Simulation summary

Compound	Space group	System	Theory	Remark	Calculated band gap E$_{g}$ [eV]	expt.
NaAg2InCl6	R3	-1.5% biaxial strain in the (0001) plane	N12	-	2.09	-
GaSb	-	-	MS2	-	0.28	band gap 0.7 eV (sphalerite)
SrZnGa$_{4}$	P6/mmm	-	HSE06 hybrid DFT	-	0.00	-
CuTaO$_{3}$	R$\bar{3}$c	-	HSE06 hybrid DFT	-	2.20	band gap 2.23 eV (powder, diffuse reflectance)
GaAl$_{2}$BN$_{4}$	I$\bar{4}$2m	(001) plane strained biaxially by -2%	r2SCAN meta-GGA	-	3.80	-
rutile SnO2	P42/mnm	+1.2% uniaxial strain along [001]	QSGW	-	3.81	unstrained SnO2 (rutile, P42/mnm): band gap 3.62 eV (298 K)
RbK3Na4S4	I4mm	-	SCAN0	-	4.46	-
SrTiSi$_{2}$O$_{7}$	Cmcm	-	HSE12	-	6.33	-
SnGe$_{5}$S$_{2}$Te$_{4}$	Cm	-	HSE06 hybrid DFT	-	0.70	-
Ti$_{2}$Si$_{2}$O$_{7}$	C2/m	-	AM05	-	0.00	-
FeC$_{2}$N$_{2}$S$_{2}$	C2/m	uniaxially strained by -0.75% along [100]	PBEsol+DMFT	not the ground state	2.02	unstrained FeC2N2S2 (C2/m): band gap 3.2 eV (powder, diffuse reflectance)
Ga$_{5}$Al$_{3}$Sb$_{4}$As$_{4}$	Amm2	+3% uniaxial deformation along [100], cell otherwise fixed	B1WC	-	0.71	-